Calculated properties

Ir5FeHf2B2 (201) surface in P4/mbm / r2SCAN / electron work function 4.47 eV
TaTi2N3 in P6_3/mmc / r2SCAN / E_form -1.74 eV per atom
Cu2TlSe2 in I4/mmm / r2SCAN / E_form -0.32 eV per atom [lab value: formation enthalpy -118.6 kJ/mol (298 K, EMF of cells with a Cu+ solid electrolyte)]
Ir3NiSi4 in Pm / r2SCAN / calculated bandgap 0.00 eV
Ba2B2O5 in P2_1 / r2SCAN / relative area of the most exposed facet family in the Wulff construction 43 % / ECS flatness 1.86
GaBe2PN4 in I-42m / HSE06 with spin-orbit coupling where it matters, over all directions / average electron effective mass 0.36 m0
W2Bi4TeO15 in C2/c / r2SCAN+U / D_calc 8.87 g cm⁻³ / decomposition energy (negative if stable) 2 meV per atom
MgAg2CaF6 in P2_1/c / r2SCAN+U, scaled to measurement / Mn²⁺ emission energy (r2SCAN+U) 2.13 eV
WTeSe in P-6m2 / HSE06 / calculated bandgap 0.89 eV
Sc3GeS2 in I4/mmm / r2SCAN / modulus of elasticity in shear 60 GPa / E-modulus 148 GPa
Ir2As2TeSe in P2_1 / r2SCAN+rVV10 / atomic volume 18.7 Å³/atom
AlCo2Ta2Sb in I-42d / r2SCAN / magnetic moment 0.00 μB/atom
Sr3BN3 in P4/mmm / r2SCAN+rVV10 / E_form -1.16 eV per atom
ordered Cd0.25Zn0.75O in P6_3mc / r2SCAN / magnetic moment 0.00 μB/atom
TlPbCdIn5O16H16F8 in P-1 / HSE06+D3 / magnetic moment 0.00 μB/atom
Cu6Dy4S9 (0001) surface in P-3m1 / r2SCAN / surface energy γ 0.35 J/m²